First-principles data

Task: estimate the DFT (r2SCAN) result for Pd4AuSn (C2/m).
Answer: mean Bader atomic volume of palladium 15.8 Å^3, mean Bader atomic volume of gold 17.7 Å^3 and mean Bader atomic volume of tin 15.5 Å^3

Q: What does DFT (r2SCAN) give for Rb2PbHgO4 (C2)?
A: The calculated minimum direct band gap with spin-orbit coupling is 1.90 eV.

Task: estimate the GW (G₀W₀@r2SCAN) result for RbYS2 (R-3m).
Answer: calculated band gap 4.06 eV
Experiment gives RbYS2 (R-3m) an optical gap of 4.04 eV (at room temperature, from photoluminescence excitation spectra, on an Eu-doped single crystal).

Task: estimate the DFT (r2SCAN) result for YPd3As2 (P-3m1).
Answer: enthalpy of formation -0.77 eV atom⁻¹

Q: What does hybrid DFT (HSE06) give for Na2YbCdSb2 (Pmc2_1)?
A: The calculated band gap is 0.82 eV.

Q: What does DFT (r2SCAN) give for Sc2CrPd9 (P4/mmm)?
A: The maximum local spin magnetic moment μ_spin within a sphere is 3.46 μ_B.

Task: estimate the r2SCAN+rVV10 result for Cs2AgCuBr4Cl2 (I4/mmm).
Answer: enthalpy of formation -1.22 eV atom⁻¹

Q: What does DFT (r2SCAN) give for La2NiSn3 (Pmm2)?
A: The bare intraband plasma frequency ħω_p is 2.09 eV, the lowest-energy plasmon is 12.88 eV, the percentage of solar radiation absorbed by an opaque slab is 48 %, the daylight transmittance of a 10 nm film is 30 %, the width of the energy range where the principal components of Re ε differ in sign is 0.00 eV and the average imaginary part of the interband relative permittivity (800–2500 nm) is 34.